First-principles data

When Rh (Fm-3m) at ambient pressure is measured, the volume is 13.75 Å³/atom (diffraction). According to GFN1-xTB (tight binding), hexagonal close-packed metallic rhodium (1.5 GPa) has a volume of 14 Å³ per atom. According to DFT-PBEsol, NdFeNi₄ (P6̄m2) (4 GPa) has a volume of 13 Å³ per atom. According to MACE-MPA-0+D3(BJ) (machine-learned potential), In₇GaTe₄Se₄ (Pm) (uniaxial strain ∥ [100]: -2%) has a volume of 32 Å³ per atom. According to SevenNet-0 (machine-learned potential), CoZnTe₂ (R3m) has a volume of 26 Å³ per atom. At the PET-MAD-S 1.6 (machine-learned potential) level, Na₆SnWO₈ (P2) shows a volume of 12 Å³ per atom. According to PET-OMat-S (machine-learned potential), RhIrO₄ (Cmmm) has a volume of 11 Å³ per atom. According to PET-MAD-S 1.6 (machine-learned potential), TiMoN2 (P-6m2) (-1% biaxial strain in the (0001) plane) has a volume of 10 Å³ per atom. According to DFT-PBEsol, InGaN₂ (P3m1) has a volume of 13 Å³ per atom. According to Tersoff (force field), GeSi₄ (R3m) has a volume of 21 Å³ per atom. In experiments on SiO2 (P3221), the volume is 12.57 Å³/atom (diffraction). According to DFT-PBE, α-quartz SiO2 (P3221) has a volume of 13 Å³ per atom. At the DFT-PBE level, MgZn₅S₆ (Cm) (8 GPa) shows a volume of 19 Å³ per atom. According to MACE-MPA-0+D3(BJ) (machine-learned potential), GeSiO₄ (P312) has a volume of 17 Å³ per atom.